Calculated properties

manganese platinum nitride (Mn3PtN) (space group R-3m, No. 166), (10-10)-plane biaxial strain: +1% by LDA -> electronic density of states near the Fermi level (within about 0.4 eV) 1.275 states/eV per atom, maximum atom-resolved spin moment 1.862 μ_B
LaVO3 (space group Pnma), +1% biaxial strain in the (001) plane by GGA-PBEsol -> total magnetic moment per atom 0.40 μB/atom
Cr3C2N (space group P-62m, No. 189), (0001)-plane biaxial strain: -0.8% by GGA-PBE (remark: doubtful) -> lattice constant a 4.641 Å, unit cell dimension c 2.603 Å, D_calc 6.635 g/cm3, mean NN distance 2.018 Å, shortest bond length from Cr to its first coordination sphere 2.014 Å, longest center-to-vertex distance in the Cr coordination polyhedron 2.025 Å
chalcopyrite magnesium silicon arsenide by r2SCAN+D3(BJ) -> compression modulus 69 GPa
titanium dioxide(B) by GFN1-xTB (tight binding) -> compression modulus 142 GPa; vs experiment: TiO2 (rutile, P42/mnm): bulk modulus = 209 GPa (ultrasonic)
L11 PtCo (space group R-3m) by LDA (remark: not the ground state) -> electronic density of states near the Fermi level (within about 0.4 eV) 1.478 states/eV per atom, maximum atom-resolved spin moment 1.766 μ_B; vs experiment: PtCo (P4/mmm): ordered moment = 1.7 μB (for Co, on a powder)
cubic aluminum phosphide, +1.5% uniaxial deformation along [001] by GGA-PBE -> minimum optical phonon frequency ω_min at the Γ point (imaginary modes negative) 423.3 cm-1, average high-frequency dielectric constant 8.175, long-wavelength refractive index n_∞ averaged over polarisation directions 2.859, birefringence n_∥ − n_⊥ relative to the optic axis 0.019; vs experiment: unstrained AlP (F-43m): refractive index = 2.95 (at the band-gap energy); unstrained AlP (zincblende, F-43m): electronic permittivity = 7.6 (300 K)
AlGa4P4As (space group R3m, No. 160) by GFN1-xTB (tight binding) -> volume 22.5 A^3/atom
Hf4CN2 (space group I4/mmm, No. 139) by GGA-PBE -> electronic density of states near the Fermi level (within about 0.2 eV) 0.469 states/eV per atom
Ag5PdSn2 intermetallic (space group Pmm2, No. 25) by PET-OMat-S (machine-learned potential) (remark: without LO-TO splitting) -> highest-frequency Γ mode without LO–TO splitting 150 cm-1
AlGaNAs (space group Pmc21, No. 26) by r²SCAN (remark: doubtful: it includes the strain energy of another functional's geometry) -> ΔE_f -0.59 eV atom⁻¹
Al4NP2As (space group R3m, No. 160) by PET-MAD-S 1.6 (machine-learned potential) -> ΔE_f -0.64 eV atom⁻¹